{"formula": "Ru2NiGa2", "sg": "I4mm", "case": "on the lattice of Ru2NiAl2", "xc": "GGA-PBEsol", "density of states within about 0.2 eV of the Fermi level [states/eV per atom]": 1.261}
{"formula": "Ti2ZrMoC4", "sg": "C2/m", "xc": "rMS-RPBEl", "density of states within about 0.2 eV of the Fermi level [states/eV per atom]": 0.334}
{"formula": "LaCuNiGe2", "sg": "I-4m2, no. 119", "xc": "PBEsol+SOC", "density of states within about 0.2 eV of the Fermi level [states/eV per atom]": 0.450}
{"formula": "Ta3WSi3", "sg": "R3m, no. 160", "xc": "GGA-PBEsol", "density of states within about 0.2 eV of the Fermi level [states/eV per atom]": 0.551}
{"formula": "SeTe", "sg": "C2/m, no. 12", "case": "under biaxial strain of +2% in the (001) plane, other dimensions fixed", "xc": "LDA", "remark": "doubtful: it relaxed to a cell whose proportions differ from the given one's by over 8%", "density of states within about 0.2 eV of the Fermi level [states/eV per atom]": 0.408, "mean Fermi velocity [10⁵ m/s]": 7.307, "energy relative to the unstrained cell [meV/atom]": 7.932, "mean in-plane stress, positive in tension [GPa]": 2.004}
{"formula": "Ti2NbN3", "sg": "Immm, no. 71", "xc": "LAK", "density of states within about 0.2 eV of the Fermi level [states/eV per atom]": 0.415}
{"formula": "Ca2TiRh3", "sg": "R-3m, no. 166", "xc": "r²SCAN", "density of states within about 0.2 eV of the Fermi level [states/eV per atom]": 0.751}
{"formula": "NiCo4Ge2", "sg": "R-3m, no. 166", "case": "under biaxial strain of +1.5% in the (0001) plane", "xc": "HSE", "density of states within about 0.2 eV of the Fermi level [states/eV per atom]": 0.445, "spin polarisation near the Fermi level [%]": -48.78, "largest spin moment on one atom [μB]": 1.632}
{"formula": "PtPdHgIn", "sg": "Pmmm, no. 47", "case": "at p = 8 GPa", "xc": "GGA-PBEsol", "density of states within about 0.2 eV of the Fermi level [states/eV per atom]": 0.426, "mean Fermi velocity [10⁵ m/s]": 6.693}
{"formula": "Pd2Ag3", "sg": "R-3m, no. 166", "xc": "GGA-PBEsol", "density of states within about 0.2 eV of the Fermi level [states/eV per atom]": 0.427}
{"formula": "ZrIrSi", "sg": "P-62m", "xc": "GGA-PBEsol", "density of states within about 0.2 eV of the Fermi level [states/eV per atom]": 0.506}
{"formula": "Hf2Ge", "sg": "I4/mcm", "case": "+1.5% uniaxial strain along [110]", "xc": "r²SCAN", "density of states within about 0.2 eV of the Fermi level [states/eV per atom]": 0.375, "energy relative to the unstrained cell [meV/atom]": 2.972, "uniaxial stress, positive in tension [GPa]": 3.177}
{"formula": "Ta8Re", "sg": "I4/mmm", "xc": "GGA-PBEsol", "density of states within about 0.2 eV of the Fermi level [states/eV per atom]": 1.035}
{"formula": "Mn3Sn", "sg": "P6_3/mmc, no. 194", "case": "at p = 6 GPa", "xc": "PBEsol+SOC", "density of states within about 0.2 eV of the Fermi level [states/eV per atom]": 1.178, "largest spin moment on one atom [μB]": 1.594, "largest orbital moment on one atom, in size [μB]": 0.018, "observed": "Mn3Sn (P63/mmc) at ambient pressure: ordered moment 3 μB (for Mn, by neutron diffraction)"}
{"formula": "CaRuN3", "sg": "Cmcm, no. 63", "xc": "r²SCAN", "density of states within about 0.2 eV of the Fermi level [states/eV per atom]": 0.432}
{"formula": "TaMnCu6", "sg": "P4/mmm, no. 123", "xc": "GGA-PBEsol", "density of states within about 0.2 eV of the Fermi level [states/eV per atom]": 0.513, "spin polarisation near the Fermi level [%]": -12.44, "largest spin moment on one atom [μB]": 3.293, "orbital moment of the most magnetic element [μB]": 0.003}
{"formula": "TiNb2Pb", "sg": "P4_2/mmc, no. 131", "xc": "GGA-PBEsol", "density of states within about 0.2 eV of the Fermi level [states/eV per atom]": 1.580, "largest spin moment on one atom [μB]": 0.000}
{"formula": "Ti4Mo3", "sg": "I4/mmm, no. 139", "xc": "WC", "density of states within about 0.2 eV of the Fermi level [states/eV per atom]": 1.477}
{"formula": "Sr3Zn4Si2", "sg": "C2/m, no. 12", "case": "at p = 6 GPa", "xc": "SCAN", "density of states within about 0.2 eV of the Fermi level [states/eV per atom]": 0.378}
{"formula": "BaZn2Si", "sg": "R3m, no. 160", "xc": "r²SCAN", "density of states within about 0.2 eV of the Fermi level [states/eV per atom]": 0.439, "mean Fermi velocity [10⁵ m/s]": 4.065}
{"formula": "PuRh2Si2", "sg": "I4/mmm, no. 139", "case": "under biaxial strain of +3% in the (100) plane, other dimensions fixed", "xc": "GGA-PBEsol", "remark": "not the ground state", "density of states within about 0.2 eV of the Fermi level [states/eV per atom]": 1.704, "spin polarisation near the Fermi level [%]": 75.00, "largest spin moment on one atom [μB]": 5.086, "mean in-plane stress, positive in tension [GPa]": 9.307}
{"formula": "Mn2CoS2O4", "sg": "Cm", "xc": "r2SCAN+rVV10", "density of states within about 0.2 eV of the Fermi level [states/eV per atom]": 0.262, "largest spin moment on one atom [μB]": 2.738}
{"formula": "AgCu", "sg": "R-3m, no. 166", "case": "uniaxial strain ε = -0.75% along [0001]", "xc": "LDA", "density of states within about 0.2 eV of the Fermi level [states/eV per atom]": 0.290, "mean Fermi velocity [10⁵ m/s]": 12.08}
{"formula": "Co2MnPd", "sg": "P4/nmm, no. 129", "xc": "MS1", "density of states within about 0.2 eV of the Fermi level [states/eV per atom]": 0.911, "spin polarisation near the Fermi level [%]": 17.03, "largest spin moment on one atom [μB]": 2.657}
{"formula": "In2GaS", "sg": "Cmcm", "case": "-3% biaxial strain in the (010) plane", "xc": "SCAN+rVV10", "density of states within about 0.2 eV of the Fermi level [states/eV per atom]": 0.320}
{"formula": "Ta4VMn5", "sg": "P4/mmm", "xc": "TM", "density of states within about 0.2 eV of the Fermi level [states/eV per atom]": 0.277}
{"formula": "CrFePt6", "sg": "P4/mmm, no. 123", "case": "under biaxial strain of +1.6% in the (110) plane", "xc": "vdW-DF-cx", "density of states within about 0.2 eV of the Fermi level [states/eV per atom]": 1.241, "spin polarisation near the Fermi level [%]": 33.08, "largest spin moment on one atom [μB]": 3.287}
{"formula": "Zr5Te4", "sg": "I4/m, no. 87", "xc": "r2SCAN+rVV10", "density of states within about 0.2 eV of the Fermi level [states/eV per atom]": 0.584}
{"formula": "Ga2B2N3Sb", "sg": "P3m1", "case": "on the lattice of Ga2B2N3As", "xc": "rev-vdW-DF2", "density of states within about 0.2 eV of the Fermi level [states/eV per atom]": 0.180}
{"formula": "CrCo2", "sg": "Cmcm, no. 63", "case": "under biaxial strain of -2% in the (001) plane", "xc": "optB86b-vdW", "density of states within about 0.2 eV of the Fermi level [states/eV per atom]": 1.127}
{"formula": "Ru5Al2", "sg": "R-3m", "xc": "GGA-PBEsol", "density of states within about 0.2 eV of the Fermi level [states/eV per atom]": 0.915, "spin polarisation near the Fermi level [%]": -4.23, "largest spin moment on one atom [μB]": 1.067}
{"formula": "Zr2Au4Ga3", "sg": "C2/m, no. 12", "xc": "r2SCAN+SOC", "density of states within about 0.2 eV of the Fermi level [states/eV per atom]": 0.404}